Computed values

At the LDA+U level, NiTiO2Br2 in Pmm2 (remark: doubtful) shows a me* of 3.84 m₀. According to revTPSS, a Se_P center in Pd5InP in P4/mmm (on 1 of 4 sublattice sites) has a near-Fermi-level density of states (DOS, window half-width ≈ 0.4 eV) of 0.265 states/eV per atom. At the PBE+D3(BJ) level, a neutral Nb vacancy in NbAs2 in I4/mmm (27-atom cell) shows a near-Fermi-level density of states (DOS, window half-width ≈ 0.4 eV) of 0.445 states/eV per atom. At the LDA level, Au3AgIn in P3m1 (remark: doubtful: it includes the strain energy of another functional's geometry) shows an E_form of 0.04 eV atom⁻¹. At the vdW-DF-C09 level, a (110)-oriented surface of InSb (indium antimonide) (13.8 Å thin film) shows an ionisation energy of 4.45 eV. In experiments on it, the ionisation energy is 4.77 eV (single crystal, (110) face, 300 K, p-type, 5e14 cm-3, photoelectric emission). According to r2SCAN+rVV10, a neutral Se vacancy in a sheet of WSSe (under -1% of biaxial strain in its plane, 36-atom cell) has a theoretical largest gap near EF of 1.380 eV and a theoretical HOMO-LUMO gap of 1.380 eV. At the GGA-PBEsol level, δ-titanium hydride in Fm-3m shows an E_form of -0.61 eV atom⁻¹. Experiment gives TiH2 (Fm-3m) a formation enthalpy of -130.3 kJ/mol (reaction calorimetry with H2 gas at 323 K). At the GGA-PBE level, Cu3Ni3Se5S in P3m1 shows a theoretical E_gap of 0.00 eV. At the GGA-PBE level, As substituting for Sb in La4BiSb in I4mm (1 in 5) shows a near-Fermi-level density of states (DOS, window half-width ≈ 0.4 eV) of 1.202 states/eV per atom. According to r²SCAN, a (111)-oriented surface of YB6 (yttrium hexaboride) in Pm-3m (11.8 Å thin film) (remark: doubtful: it includes the strain energy of another functional's geometry) has an E_surf of 1.40 J m-2. According to r²SCAN, a neutral Al vacancy (site 1 of 3) in Be2Al3GaO8 in Pm (42-atom cell) has a net magnetic moment of the simulation cell (spin only) of 3 μB and a maximum local spin moment of 0.838 μB. According to GGA-PBEsol, a (010)-oriented surface of Ti2SiGe in P-6m2 (5.2 Å thin film) has an E_surf of 1.82 J m-2. At the GGA-PBEsol level, Sb substituting for Zn in CuZnSTe in R3m (14.3% Sb) shows a near-Fermi-level density of states (DOS, window half-width ≈ 0.4 eV) of 0.385 states/eV per atom. According to GGA-PBE, AgInTe2 in I-42d has an average volume per atom of 35.0 Å³/atom. In the lab, AgInTe2 (I-42d) shows a volume of 33.02 Å³/atom (diffraction). According to r²SCAN, a (11-20)-oriented surface of Tl3Br2I in P-6m2 (4.5 Å thin film) has a CBM depth below vacuum of 2.34 eV. At the GGA-PBEsol level, Ge3SSeTe in P3m1 (remark: without LO-TO splitting) shows a highest-frequency Γ mode without LO–TO splitting of 217 cm-1.